First-principles data

[PBEsol] cadmium difluoride (CdF2) (P42/mnm), +2.4% biaxial strain in (001), no Poisson relaxation: direction-averaged in-plane stress σip (positive for tension) = 3.494 GPa
[PBEsol] Cs2SnBrI5 (I4mm), (001) biaxial strain, ε = +1.2%: strain-induced change in total energy = 0.433 meV atom⁻¹, direction-averaged in-plane stress σip (positive for tension) = 0.158 GPa
[LDA] WNbS4 (P-6m2), in the unit cell of WReS4: theoretical band gap = 0.00 eV
[PBE] SrPbNd4O8 (Amm2), +3% biaxial strain in the (010) plane, other dimensions held: average nearest-neighbor distance ⟨dNN⟩ = 2.374 Å, shortest Pb nearest-neighbour distance = 2.358 Å, longest Pb–X distance (X = first-shell neighbor) = 2.358 Å
[LDA] PdNiAl4 (P4/mmm): density of electronic states g(E) within roughly 0.2 eV on either side of the Fermi level = 0.456 states/eV per atom
[LDA] RbGaCuAs2 (P-4m2): volume = 25.2 Å³/atom
[PBEsol] Sr2MnS4 (I4/mmm), +3.6% biaxial strain in (001), no Poisson relaxation (remark: doubtful): strain-induced change in total energy = 21.09 meV atom⁻¹
[vdW-DF-cx] Hg6SSe5 (P3m1): volume = 29.6 Å³/atom
[PBE+U] Sr8RuMn3O16 (I4/mmm): ΔHf = -2.67 eV/atom
[PBEsol] ordered Hf0.5Ti0.5NbO4 (Cmm2), -3% uniaxial strain parallel to [001]: lattice parameter a = 6.806 Å, unit-cell parameter b = 6.799 Å, c = 5.942 Å, mass per unit volume = 6.525 g/cc, average nearest-neighbor distance ⟨dNN⟩ = 2.005 Å, shortest Hf nearest-neighbour distance = 2.063 Å
[r2SCAN] lanthanum(III) iodide (LaI3) (P63/m): mass per unit volume = 5.250 g/cc, average nearest-neighbor distance ⟨dNN⟩ = 3.299 Å, lattice parameter a = 9.054 Å, c = 4.630 Å, ⟨dNN⟩ (I site, 11-fold coordination) = 3.821 Å; vs experimental value: LaI3 (orthorhombic, Cmcm): density = 5.6 g/cm³ (298 K)
[MACE-MPA-0 (machine-learned potential)] NiPtCuAl (F-43m): volume = 13.1 Å³/atom
[r2SCAN+D3(BJ)] indium(II) sulfide (InS), freestanding sheet, uniaxial Δa/a0 = +4.5% at fixed transverse dimensions, with a the shortest lattice vector: electron affinity = 4.56 eV
[r2SCAN+rVV10] CdCl2-type CoCl2 (R-3m), -0.8% uniaxial strain along [11-20]: magnetic moment per atom = 1.00 Bohr magnetons per atom
[LDA] ordered ScIn0.5Ga0.5O3 (P-3m1): ΔHf = -2.82 eV/atom
[PBE] HfPtTi (Pnma), at 10 GPa: density of electronic states g(E) within roughly 0.4 eV on either side of the Fermi level = 0.933 states/eV per atom
[PBEsol] hexagonal zinc telluride (P63mc): volume = 28.0 Å³/atom; vs experimental value: volume = 27.59 Å³/atom (diffraction)
[PBE] LuAuPF (R3m): volume = 17.2 Å³/atom
[PBE+U] K2MnSn2O6 (C2221): magnetic moment per atom = 0.46 Bohr magnetons per atom
[SevenNet-l3i5 (machine-learned potential)] ordered ZnS0.2Se0.4Te0.4 (R3m): volume = 25.3 Å³/atom
[PBE] CoAl (R-3m), spins ferromagnetic: volume = 12.4 Å³/atom
[PBE] high quartz (silicon(IV) oxide), (0001) biaxial strain, ε = -1.2%: theoretical band gap = 5.56 eV; vs experimental value: unstrained SiO2 (phase not stated): band gap = 9.0 eV (indirect)
[PBE] GeSe, sheet: lattice parameter a = 3.978 Å, unit-cell parameter b = 4.243 Å, average nearest-neighbor distance ⟨dNN⟩ = 2.539 Å, thickness excluding van der Waals radii = 2.617 Å, shortest Se nearest-neighbour distance = 2.539 Å, longest Se–X distance (X = first-shell neighbor) = 2.666 Å
[PBEsol] ZnWO4 (P2/c), -0.75% uniaxial strain along [100]: longest Zn–X distance (X = first-shell neighbor) = 2.185 Å, average Poisson strain = 0.246 %